With r2SCAN, we obtain for Nb3Au in Pm-3n (+1% biaxial strain in the (110) plane) a density of 11.03 g/cm³, a mean distance to the nearest neighbour of 2.685 Å, a shortest distance from Nb to its first shell of neighbours of 2.600 Å, a longest distance from Nb to its first shell of neighbours of 3.232 Å and a strain normal to the (110) plane of -1.044 %. With optB88-vdW, we obtain for Rb2KTcO4 in I-4, No. 82 (under 5 GPa) a volume of 17.7 Å³ per atom. Calculations on RhRu in Pm-3m, No. 221 with HSE12 yield a density of states within about 0.2 eV of the Fermi level of 0.501 states/eV per atom, a spin polarisation near the Fermi level of -72.86 % and a largest spin moment on one atom of 2.721 μB. With HLE17, we obtain for ordered YSc0.5In0.5N2 in Cmmm, No. 65 (under 4 GPa) a calculated smallest direct gap of 1.345 eV. Calculations on cristobalite-type PNO in I212121, No. 24 ((010) plane strained biaxially by -2%) with PBEsol yield a volume of 12.1 Å³ per atom. With PET-OMat-S (machine-learned potential), we obtain for RhPt2Sn in P4/mmm, No. 123 (uniaxially strained by +2.4% along [110], zero transverse strain) a lowest optical phonon at the zone centre (negative if imaginary) of 81.69 cm⁻¹. With HISS, we obtain for RhNi2Zn3 in P4/mmm, No. 123 (remark: without LO-TO splitting) a highest zone-center phonon frequency of 241 cm⁻¹. With optB86b-vdW, we obtain for RhPtCu4 in P4/mmm, No. 123 a density of states within about 0.2 eV of the Fermi level of 0.772 states/eV per atom. With HSE06, we obtain for KCa2InBr6 in R3, No. 146 a mean electron effective mass of 0.72 electron masses. Calculations on MgZn2SSe2 in I-4m2, No. 119 ((100) plane strained biaxially by +2%) with BEEF-vdW yield a volume of 24.4 Å³ per atom. With PET-OMAD-S (machine-learned potential), we obtain for Ti2S in P63/mmc, No. 194 a volume of 15.5 Å³ per atom. Measurements on Ti2S (Pnnm) find a volume of 14.72 Å³/atom (diffraction). With PBEsol, we obtain for Ga4Al3N7 in R3m, No. 160 (same cell size and shape as Sc4Al3N7) a mean distance to the nearest neighbour of 2.139 Å and a mean distance from the Ga site to its 6 nearest neighbours of 2.171 Å. With HISS+SOC, we obtain for Hf2NbC2N in I4mm, No. 107 (same cell size and shape as Hf2ZrC2N) a density of states within about 0.2 eV of the Fermi level of 0.234 states/eV per atom. With HSE06, we obtain for ordered InP0.5As0.5 in R3m, No. 160 ((0001) plane strained biaxially by +1%) a calculated smallest direct gap of 0.710 eV. With HSE06, we obtain for ordered Cd0.625Hg0.375S in P3m1, No. 156 ((0001) plane strained biaxially by -2%) (remark: without LO-TO splitting) a highest zone-center phonon frequency of 303 cm⁻¹. With SCAN+rVV10, we obtain for HfMoSe2Te2 in P-3m1, No. 164 a volume of 24.9 Å³ per atom. With PBEsol+SOC, we obtain for Y4NbV3Si4 in I-42m, No. 121 a density of states within about 0.4 eV of the Fermi level of 0.906 states/eV per atom, a largest spin moment on one atom of 0.055 μB and a largest orbital moment on one atom, in size of 0.001 μB. Calculations on NaSr2LaTe4 in P2/m, No. 10 with MS0 yield a hole mass (harmonic mean over directions) of 0.568 m_e. Calculations on ordered Mg0.25Zn0.5Cd0.25S0.75Se0.25 in Cm, No. 8 with vdW-DF-C09 yield a mean electron effective mass of 0.16 electron masses. With PBEsol, we obtain for Sr3Sc2Cu2O5Se2 in I4/mmm, No. 139 an elastic constant C13 of 59.18 GPa, an elastic constant C33 of 116.5 GPa, an elastic constant C44 of 21.19 GPa, a Poisson's ratio (Hill average) of 0.335, a longitudinal speed of sound in a polycrystal of 5.138 km/s and a transverse speed of sound in a polycrystal of 2.558 km/s. Calculations on ordered Cs1.5Rb0.5CuP in Pm, No. 6 with r²SCAN+SOC yield a hole mass (harmonic mean over directions) of 1.027 m_e. With PBEsol, we obtain for Fr2AsCl5 in I4mm, No. 107 a mean electron effective mass of 1.70 electron masses. Calculations on monoclinic Ag2CO3 (under 8 GPa) with PBEsol yield a shear modulus (Hill average) of 24.46 GPa, a Young's modulus (Hill average) of 68.61 GPa, a Poisson's ratio (Hill average) of 0.403, a longitudinal speed of sound in a polycrystal of 4.657 km/s and a transverse speed of sound in a polycrystal of 1.880 km/s. Calculations on Ir3PtRh4 in R-3m with r2SCAN yield a density of states within about 0.4 eV of the Fermi level of 1.245 states/eV per atom, a highest zone-centre vibration of the computed cell of 240.2 cm⁻¹ and an energy of mixing from IrRh and PtRh in the R-3m structure of 22.86 meV/atom. With SCAN+rVV10, we obtain for Sr2GeTe2F2 in P-4m2 a mean electron effective mass of 0.27 electron masses. With MACE-MPA-0 (machine-learned potential), we obtain for Sc6AlN7 in Immm, No. 71 a lowest optical phonon at the zone centre (negative if imaginary) of -102.0 cm⁻¹. With PET-OMAD-S (machine-learned potential), we obtain for InGa4AsN3Sb in Cm a transverse speed of sound in a polycrystal of 2.697 km/s and an elastic Debye temperature of 350.9 K. With LDA, we obtain for VMoGe4 in C2/m, No. 12 a density of states within about 0.4 eV of the Fermi level of 0.394 states/eV per atom. With PET-MAD-S 1.6 (machine-learned potential), we obtain for Pb5SnTe6 in C2/m, No. 12 a shear modulus (Hill average) of 20.36 GPa, a Young's modulus (Hill average) of 51.91 GPa, a Poisson's ratio (Hill average) of 0.275, a longitudinal speed of sound in a polycrystal of 2.928 km/s, a transverse speed of sound in a polycrystal of 1.631 km/s and an elastic Debye temperature of 165.7 K. Calculations on Pb7S2Se2Te3 in C2/m, No. 12 with LDA yield a volume of 28.9 Å³ per atom. Calculations on hcp Hf ((10-10) plane strained biaxially by +1%) with PBEsol yield a lowest optical phonon at the zone centre (negative if imaginary) of 77.14 cm⁻¹, an electron-phonon coupling constant λ of 0.423 and an electrons' mean free path at 300 K of 4.829 nm. Experimentally, unstrained Hf (P63/mmc) has an electron–phonon coupling constant of 0.34 (by McMillan's formula, from Tc and Debye temperature, mu* = 0.13). With PBEsol, we obtain for NaAuF4 in I4/mcm a highest zone-centre vibration of the computed cell of 572.6 cm⁻¹.